First-principles data

beta-GeS2 (P21/c) | LAK | formation energy per atom: -0.41 eV/atom [measured: formation enthalpy -125 kJ/mol, or -0.431 eV per atom (at 298 K, by fluorine bomb calorimetry)]